DFT results

Task: estimate the PBEsol result for Mg3CdGe2Si2N8 (space group P1).
Answer: CBM effective mass 0.29 m0

Task: estimate the r2SCAN result for a freestanding sheet of antimony(III) telluride (biaxially strained in plane by +1%).
Answer: elastic strain energy 1.622 meV per atom and mean in-plane 2D stress (positive = tensile) 0.799 N/m

Task: estimate the PBE+D3(BJ) result for the molybdenum rhenium sulfide Mo3ReS8 (space group No. 44) (ε_[100] = -0.75%, uniaxial).
Answer: density of states N(E) averaged over approximately EF ± 0.4 eV 0.235 states/eV per atom, elastic strain energy 0.561 meV per atom and uniaxial stress (tension positive) -1.387 GPa

Task: estimate the PBE+D3(BJ) result for Si2CGe (space group No. 115) (-2% (001) biaxial strain).
Answer: lowest ω_opt(Γ) (< 0 if imaginary) 133.8 cm⁻¹

Q: What does rigid-ion Morse (force field) give for the barium zirconium titanium oxide Ba2ZrTiO6 (space group No. 123) (ε_[110] = -0.75%, uniaxial)?
A: The volume is 13.8 A^3/atom.

Q: What does GFN1-xTB (tight binding) give for Ti5C2N3 (space group No. 166) (-1% (0001) biaxial strain)?
A: The volume is 9.4 A^3/atom.

Task: estimate the WC result for B2 NiAl (space group Pm-3m) (-2% uniaxial strain along [110]).
Answer: density of states N(E) averaged over approximately EF ± 0.2 eV 0.420 states/eV per atom and average vF 6.948 10⁵ m/s

Measurements on CO2 (Pa-3) find a volume of 14.82 Å³/atom (150 K, diffraction).
Q: What does PW91 give for carbon dioxide (space group No. 181)?
A: The volume is 8.3 A^3/atom.

Task: estimate the r2SCAN result for ZrTaSi2 (space group R-3m) (remark: doubtful: it includes the strain energy of another functional's geometry).
Answer: formation energy per atom -0.43 eV atom⁻¹

Task: estimate the SevenNet-l3i5 (machine-learned potential) result for Mg2Mn2SeTe3 (space group No. 156) (remark: not the ground state).
Answer: lowest ω_opt(Γ) (< 0 if imaginary) 17.29 cm⁻¹

Task: estimate the HSE06 result for Ti2SiGeO8 (space group No. 71) (+1.5% (001) biaxial strain).
Answer: calculated bandgap 2.75 eV

Task: estimate the PET-MAD-S 1.6 (machine-learned potential) result for the tantalum niobium vanadium oxide TaNb2VO10 (space group No. 6) (ε_[010] = +2%, uniaxial).
Answer: volume 13.6 A^3/atom

Q: What does LDA give for Ba2YGaTe5 (space group Cmc21) (-3.6% uniaxial strain along [001])?
A: The distance from gallium to the furthest atom in its first coordination sphere is 2.710 angstrom and the mean ε_trans is 1.361 %.

Q: What does MACE-MPA-0 (machine-learned potential) give for Tl2ClI (space group No. 38) (ε_[100] = -1.5%, uniaxial)?
A: The volume is 39.1 A^3/atom.

Task: estimate the PET-MAD-S 1.6 (machine-learned potential) result for a freestanding sheet of titanium(IV) sulfide (remark: without LO-TO splitting).
Answer: ω_max(Γ) 402 cm⁻¹

Experimentally, unstrained HgS (hexagonal, P3121) has a band gap of 2.0 eV (300 K).
Task: estimate the PBE+D3(BJ) result for cinnabar (HgS) (space group P3221) (-2% biaxial strain in the (0001) plane).
Answer: calculated bandgap 1.09 eV